DFT results

1. RbMg4P2As (space group P4/mmm): r2SCAN direction-averaged hole mass mh (harmonic mean) 0.893 mₑ
2. Ag2Cu2TiS4 (space group I-42m): r2SCAN lattice parameter along the a axis 5.528 Å, unit cell dimension c 11.69 Å, theoretical density 4.825 g/cc, mean NN distance 2.358 Å
3. ordered Pt5In0.5Ga0.5 (space group C2/m): PET-OMat-S (machine-learned potential) bulk modulus B0 214 GPa
4. Nb3Au2 (space group I4/mmm), +3% uniaxial strain along [100], other dimensions held: r2SCAN N(E) within ~0.2 eV of EF 0.661 states/eV per atom, energy difference ΔE with respect to the unstrained lattice 11.95 meV atom⁻¹, uniaxial normal stress (compression negative) 6.884 GPa
5. SrGeS2 (space group R-3m): HSE06 calculated VBM–CBM gap 2.35 eV
6. LuCuOTe (space group P4/nmm): r2SCAN+D3(BJ)-ATM electron effective mass 1.01 mₑ
7. RbTlBa2Br6 (space group R3): r2SCAN wavenumber of the lowest-lying optical phonon at the Brillouin zone centre (negative if imaginary) 33.01 1/cm, mean high-frequency relative permittivity 2.806, zero-frequency electronic refractive index (directional average) 1.675, birefringence (ne − no) -0.022
8. SnGePAs (space group R3m): r2SCAN+SOC N(E) within ~0.2 eV of EF 0.351 states/eV per atom, average vF 7.771 10⁵ m/s
9. In2Al2AsSb3 (space group P-4m2): HSE06 cell volume per atom 30.5 Å³/atom
10. BaMgRh2N2 (space group P4/mmm), on the lattice of CaMgRh2N2: HSE12s calculated VBM–CBM gap 0.00 eV
11. RbCrS2 (space group R3m): PBEsol cell volume per atom 20.8 Å³/atom
12. Gd3ZrO (space group P-4m2), -4.5% uniaxial strain along [001]: r2SCAN+SOC N(E) within ~0.4 eV of EF 0.869 states/eV per atom, largest atomic spin magnetic moment 6.937 μB, maximum absolute site-resolved orbital moment m_orb 0.014 μB
13. CsNa2LaI6 (space group R3): r2SCAN (remark: doubtful) direction-averaged hole mass mh (harmonic mean) 1.859 mₑ
14. HfMoN2 (space group P-6m2): PBEsol+DMFT highest long-lived on-site d-electron moment in the paramagnetic (PM) phase 0.200 μB, largest instantaneous d-electron local moment 1.715 μB, ratio of the quasiparticle effective mass to the band mass 1.194
15. ZrTi2Se6 (space group R-3), +3% biaxial strain in the (0001) plane: GFN1-xTB (tight binding) (remark: doubtful: it relaxed to a cell whose proportions differ from the given one's by over 8%) wavenumber of the lowest-lying optical phonon at the Brillouin zone centre (negative if imaginary) 72.44 1/cm
16. L10 MnPd (space group P4/mmm), +1% uniaxial strain along [001]: PET-OMat-S (machine-learned potential) (remark: doubtful: it relaxed to a cell whose proportions differ from the given one's by over 8%) cell volume per atom 15.2 Å³/atom; vs experiment: unstrained MnPd (P4/mmm): volume = 14.84 Å³/atom (diffraction)
17. Ta2NbSi (space group Ama2): r2SCAN longest Nb–X distance (X = first-shell neighbor) 3.149 Å
18. MgTa2S6 (space group C2/m): LDA calculated VBM–CBM gap 1.39 eV
19. LaH2I (space group R-3m): r2SCAN+D3(BJ) (remark: without LO-TO splitting) highest optical phonon frequency at Γ 1048 1/cm
20. ZrV2C (space group Cmcm): r2SCAN electron-phonon coupling strength λ 0.427, conduction-electron mean free path at 300 K 3.632 nm
21. LiLuS2 (space group R-3m): PBEsol elastic Debye temperature θD 321.9 K
22. TaPdGe2 (space group P4/nmm): PET-OMat-S (machine-learned potential) bulk modulus B0 147 GPa
23. ordered Ta0.5Nb0.5Pd (space group P4mm): PBEsol (remark: without LO-TO splitting) highest optical phonon frequency at Γ 219 1/cm
24. BaAl2SnO6 (space group P-3m1): HSEsol calculated VBM–CBM gap 2.62 eV
25. EuAgSF (space group P4/nmm): r2SCAN N(E) within ~0.2 eV of EF 2.163 states/eV per atom, spin polarization near the Fermi level 98.50 %, Hill shear modulus 30.56 GPa, modulus of elasticity (Hill average) 79.83 GPa, C11 119.7 GPa, C12 45.96 GPa
26. PtAu2Cu9 (space group P-3m1): WC formation energy per atom -0.07 eV atom⁻¹
27. PtPb2 (space group Fm-3m): LDA N(E) within ~0.2 eV of EF 0.510 states/eV per atom, average vF 8.649 10⁵ m/s, Hill shear modulus 15.65 GPa, modulus of elasticity (Hill average) 44.41 GPa, C11 131.2 GPa, C12 70.29 GPa
28. W4Pt (space group R-3m): PBEsol bulk resistivity × MFP, basal plane 11.47 10⁻¹⁶ Ω m², ρλ along the c-axis 7.005 10⁻¹⁶ Ω m², VRH Poisson's ratio 0.347, polycrystalline longitudinal sound velocity 4.756 km s⁻¹, transverse acoustic velocity vT in polycrystalline form 2.302 km s⁻¹, elastic Debye temperature θD 307.8 K
29. rock-salt TaC (space group Fm-3m), -0.5% biaxial strain in the (110) plane: SCAN calculated VBM–CBM gap 0.00 eV
30. Cd2SeO (space group P-4m2): r2SCAN Γ-point frequency of the computational cell's topmost phonon branch 387.4 1/cm
31. BaSn2S3 (space group I4/mmm): mTASK electron effective mass 0.20 mₑ
32. SrCa2PbTeSe3 (space group Pm): PBEsol cell volume per atom 28.7 Å³/atom